Computed values

FeTe, two-dimensional crystal by DFT (PBEsol) (remark: doubtful: the cells may be in different spin or electronic states, so their differences needn't come from the stated change; without LO-TO splitting) -> top zone-centre optical mode 291 cm-1
Cl$_{2}$CuK in P4/mmm by SevenNet-l3i5 (machine-learned potential) (remark: without LO-TO splitting) -> top zone-centre optical mode 262 cm-1
diamond cubic Si in Fd-3m by optB88-vdW (remark: without LO-TO splitting) -> top zone-centre optical mode 508 cm-1; vs measured: highest zone-centre phonon 520.2 cm⁻¹ (diamond, single crystal, 298 K, Raman scattering)
TiW$_{4}$ in C2/m by PET-OMat-S (machine-learned potential) (remark: without LO-TO splitting) -> top zone-centre optical mode 269 cm-1
WNi in P4/mmm, -1.2% biaxial strain in the (001) plane by DFT (PBE) (remark: without LO-TO splitting) -> top zone-centre optical mode 246 cm-1
La₂AsF₂Cl in P4mm, no. 99 by DFT (r2SCAN) (remark: without LO-TO splitting) -> top zone-centre optical mode 303 cm-1
Rb₂LiBiCl₆ in P4/mmm, no. 123 by PET-OMat-S (machine-learned potential) (remark: without LO-TO splitting) -> top zone-centre optical mode 245 cm-1
cubic BaO$_{3}$Zr in Pm$\bar{3}$m, under uniaxial strain of -2.4% in the [111] direction by DFT (PBEsol) (remark: without LO-TO splitting) -> top zone-centre optical mode 519 cm-1; vs measured: unstrained BaO3Zr (cubic perovskite, Pm-3m): highest zone-centre phonon 516 cm⁻¹ (single crystal, infrared reflectivity with Kramers-Kronig analysis)
Al$_{3}$NP$_{2}$ in P3m1, -3% isotropic strain within the (0001) plane by DFT (PBE) (remark: doubtful: the smearing may have much effect on the result; without LO-TO splitting) -> top zone-centre optical mode 656 cm-1
CaF2-type NiSi$_{2}$, under uniaxial strain of -3% in the [001] direction by DFT (r2SCAN) (remark: without LO-TO splitting) -> top zone-centre optical mode 373 cm-1
C$_{4}$SiSn$_{3}$ in P$\bar{4}$3m, -2.4% isotropic strain within the (001) plane by DFT (PBE) (remark: without LO-TO splitting) -> top zone-centre optical mode 700 cm-1
Ga4PAs2Sb in Pmm2 by DFT (PBEsol) (remark: without LO-TO splitting) -> top zone-centre optical mode 336 cm-1
1T-PtSe$_{2}$, -3% biaxial strain parallel to (0001), zero out-of-plane strain by optB88-vdW (remark: doubtful: it relaxed to a cell whose proportions differ from the given one's by over 8%; without LO-TO splitting) -> top zone-centre optical mode 223 cm-1
GeSi$_{3}$ in P$\bar{4}$m2, +2.4% isotropic strain within the (100) plane by Tersoff (force field) (remark: without LO-TO splitting) -> top zone-centre optical mode 503 cm-1; vs measured: Si0.75Ge0.25 (diamond-type random alloy, Fd-3m): highest zone-centre phonon 502 cm⁻¹ (film, 300 K, Raman scattering)
InNa in Pmmn, using the NaCd cell parameters by MACE-MPA-0 (machine-learned potential) (remark: doubtful: it relaxed to a cell whose proportions differ from the given one's by over 8%; without LO-TO splitting) -> top zone-centre optical mode 182 cm-1
hexagonal perovskite Cl$_{3}$NiRb, -0.75% isotropic strain within the (0001) plane by DFT (PBE) (remark: without LO-TO splitting) -> top zone-centre optical mode 270 cm-1